Experiment gives Pd3Ti (Pm-3m) a volume of 13.94 Å³/atom (diffraction). HISS gives D024 Pd3Ti [P6_3/mmc, #194] a volume of 14.6 Å³/atom.